Simulation summary

A15 IrCr3 was studied in vdW-DF2, where its longitudinal speed of sound equals 5.27 km/s, its transverse speed of sound equals 2.81 km/s and its Debye temperature equals 389 K. When it is measured, the Debye temperature is 449 K (A15).
Within r2SCAN+D4, hexagonal Pd2Si (space group P-62m) is found to have a longitudinal speed of sound of 5.35 km/s, a transverse speed of sound of 2.43 km/s and a Debye temperature of 329 K. When Pd2Si (P-62m) is measured, the Debye temperature is 337 K (calorimetric, low-temperature specific heat).
Within PBE, LuFe2O4 (space group R-3m) is found to have a longitudinal speed of sound of 5.74 km/s, a transverse speed of sound of 2.84 km/s and a Debye temperature of 411 K.
rock salt AgBr was studied in vdW-DF-cx, where its longitudinal speed of sound equals 3.07 km/s, its transverse speed of sound equals 1.22 km/s and its Debye temperature equals 140 K. As measured, AgBr (Fm-3m) has a longitudinal speed of sound of 3.06 km/s (low temperature, LA phonon velocity near zone centre) and a Debye temperature of 140 K (calorimetric, Debye fit near T = 0.3 theta).
Within MS2, half-Heusler BiPtLu is found to have a longitudinal speed of sound of 3.55 km/s, a transverse speed of sound of 1.88 km/s and a Debye temperature of 218 K. In experiments on it, the Debye temperature is 190 K (cubic half-Heusler, calorimetric, specific heat).
Within vdW-DF-cx, orthorhombic FeSi2 is found to have a longitudinal speed of sound of 8.53 km/s, a transverse speed of sound of 5.14 km/s and a Debye temperature of 733 K. In the lab, it shows a Debye temperature of 630 K (0 K, calorimetric, heat capacity).
Within BEEF-vdW, rhombohedral Sn2LiAs2 (space group R-3m) is found to have a longitudinal speed of sound of 3.08 km/s, a transverse speed of sound of 1.61 km/s and a Debye temperature of 170 K.
cubic K4Si23 (space group Pm-3n) was studied in r2SCAN+D3, where its longitudinal speed of sound equals 8.18 km/s, its transverse speed of sound equals 4.97 km/s and its Debye temperature equals 603 K. In the lab, it shows a Debye temperature of 577 K (type-I clathrate).
Within PBE+D3, rock-salt CaO (space group Fm-3m) is found to have a longitudinal speed of sound of 8.01 km/s, a transverse speed of sound of 4.83 km/s and a Debye temperature of 665 K. Experiment gives it a longitudinal speed of sound of 8.118 km/s (rock salt, 298 K, Hill average of single-crystal constants, ultrasonic pulse), a transverse speed of sound of 4.739 km/s (rock salt, 273 K, Hill average of single-crystal constants, ultrasonic pulse) and a Debye temperature of 674.4 K (rock salt, single crystal, 298 K, from elastic constants, Hill average from single-crystal constants).
perovskite SnBaO3 was studied in PBE+D3, where its longitudinal speed of sound equals 6.14 km/s, its transverse speed of sound equals 3.63 km/s and its Debye temperature equals 494 K. As measured, it has a longitudinal speed of sound of 6150 m/s (cubic, single crystal, 298 K, flux-grown), a transverse speed of sound of 3333 m/s (cubic, single crystal, 298 K, flux-grown) and a Debye temperature of 522 K (polycrystal, 95% dense, from elastic constants, ultrasonic pulse-echo sound speeds).
fcc Ir (space group Fm-3m) was studied in revTPSS, where its longitudinal speed of sound equals 5.65 km/s, its transverse speed of sound equals 3.31 km/s and its Debye temperature equals 452 K. In the lab, it shows a longitudinal speed of sound of 5.38 km/s (298 K), a transverse speed of sound of 3.29 km/s (polycrystal) and a Debye temperature of 420 K (calorimetric, limit T to 0 K).
orthorhombic YTe3 (space group Cmcm) was studied in r2SCAN+D4, where its longitudinal speed of sound equals 3.38 km/s, its transverse speed of sound equals 1.88 km/s and its Debye temperature equals 190 K. Experiment gives it a Debye temperature of 184 K (in the charge-density-wave state, from the low-temperature heat capacity, on a single crystal).
Within optB86b-vdW, theta-Fe4Al13 (space group C2/m) is found to have a longitudinal speed of sound of 7.60 km/s, a transverse speed of sound of 4.43 km/s and a Debye temperature of 603 K.
cubic In3La (space group Pm-3m) was studied in optB88-vdW, where its longitudinal speed of sound equals 3.43 km/s, its transverse speed of sound equals 1.89 km/s and its Debye temperature equals 208 K. Experiment gives it a Debye temperature of 168.5 K (calorimetric, from lattice specific heat above 20 K).
orthorhombic Sb2Se3 (space group Pnma) was studied in BEEF-vdW, where its longitudinal speed of sound equals 2.12 km/s, its transverse speed of sound equals 1.12 km/s and its Debye temperature equals 104 K. When it is measured, the Debye temperature is 240 K (80 K).
Within revPBE+D3, Rh (space group Fm-3m) is found to have a longitudinal speed of sound of 6.45 km/s, a transverse speed of sound of 3.74 km/s and a Debye temperature of 517 K. Measurements on Rh (Fm-3m) find a longitudinal speed of sound of 6190 m/s (fcc, 293 K), a transverse speed of sound of 3470 m/s, or 3.47 km/s and a Debye temperature of 480.15 K.